1. Bi5SbSeTe5 (P3m1), neutral Te vacancy (site 1 of 5), 36-atom cell: PBE+D3(BJ) mean outward shift of the defect site's first shell of neighbours -0.123 Å, largest shift of a host atom 0.168 Å
2. CuPt-ordered InGaSb2 (R3m), (11-20) surface, 9.1 Å film: DFT-PBE electron affinity 3.95 eV
3. TlVO3 (Pbcm), (010) surface, 21.9 Å film: DFT-PBEsol electron affinity 4.28 eV
4. cubic MoO3: PET-OMAD-S (machine-learned potential) volume 13.6 Å³ per atom [measured: MoO3 (Pnma): volume 12.68 Å³/atom (293 K, diffraction)]
5. AgBiS (Pnma): PET-OMat-S (machine-learned potential) energy of formation -0.07 eV per atom
6. monoclinic ordered Ta0.5Nb0.5W (C2/c), (0 0 1) surface, 4.6 Å film: DFT (LDA) (remark: doubtful: it includes the strain energy of another functional's geometry) surface energy 3.29 J/m²
7. vulcanite (CuTe) (Pmmn), nanosheet, 3 layers: PBE+D3(BJ) cleavage energy 0.59 J/m²
8. trigonal ordered Cd0.5Zn0.5Te (P3m1): rev-vdW-DF2 volume 32.9 Å³ per atom
9. rhombohedral ordered Sc0.8In0.2N (R-3m), O atom occupying a N lattice site (site 3 of 3), 6.67% O: DFT-PBEsol calculated widest gap near the Fermi level 0.577 eV, calculated gap between filled and empty levels 0.000 eV
10. orthorhombic NbWCN (Pmm2), Bi atom occupying a W lattice site, 25% Bi: revPBE density of states within about 0.4 eV of the Fermi level 0.265 states/eV per atom
11. monoclinic ordered W0.5Mo0.5Te2 (C2/m), nanosheet, 2 layers: DFT-PBE (remark: doubtful) hole mass (harmonic mean over directions) 2.608 m_e
12. tetragonal Cs4LiFeBr8 (P4/mmm), neutral vacant Br site (next to 1 Li), 28-atom cell: PBE0 calculated gap between filled and empty levels 1.057 eV, net spin moment of the cell 7 μB, largest spin moment on one atom 3.413 μB
13. TiO2-II (Pbcn), (010) surface, 5.5 Å film: DFT-PBEsol ionization potential 7.40 eV [measured: TiO2 (anatase, I41/amd): ionisation energy 7.3 eV (valence band maximum relative to vacuum)]
14. rhombohedral Bi (R-3m), (11-20) surface, 13.7 Å film: DFT (LDA) work function 4.31 eV [measured: Bi (A7, R-3m): work function 4.28 eV (thermionic)]
15. trigonal InGaAlAs3 (P3m1), (11-20) surface, 6.2 Å film: DFT-PBE electron affinity 4.67 eV
16. NiClI (R3m), sheet, 3 layers: DFT (LDA) cleavage energy 0.23 J/m²